Simulation summary

Task: estimate the r²SCAN result for Na2InNbO4 (I-42m).
Answer: V/N 16.4 Å³/atom

Task: estimate the r²SCAN result for Y2PdAg (P4/mmm) (+1% biaxial strain in the (110) plane) (remark: without LO-TO splitting).
Answer: highest phonon wavenumber at q = 0 (without LO–TO splitting) 168 1/cm

Task: estimate the r²SCAN result for LiRhTe2 (P-3m1).
Answer: mass per unit volume 6.921 g/cm^3, mean nearest-neighbour distance 2.753 Å, lattice constant a 4.085 Å and average of the 8 shortest interatomic distances from the Li site 2.948 Å

Q: What does PET-OMat-S (machine-learned potential) give for cesium rubidium thallium chloride (CsRb2TlCl4) (P2/m)?
A: The V/N is 38.5 Å³/atom.

Q: What does HSE06+D3(BJ) give for TiPt2S3Se3 (Cm) (ε_biax = -2.25% in the (001) plane, all other strains zero)?
A: The computed energy gap is 1.06 eV.

Q: What does GW (G0W0 from r2SCAN) give for γ-GaSe (R3m) (+3% shear strain between [11-20] and [1-100])?
A: The computed energy gap is 2.14 eV.
In the lab, unstrained GaSe (R3m) shows a band gap of 2.1 eV (Photoluminescence).

Q: What does HSE give for the Ti-Ni compound TiNi2 (Cmcm)?
A: The lowest zone-centre optic mode frequency (negative when imaginary) is 60.49 1/cm.

Q: What does r²SCAN give for cadmium hafnium nitride (CdHfN2) (I-42d) (constrained to the ZnHfN2 lattice)?
A: The computed minimum direct band gap is 2.998 eV.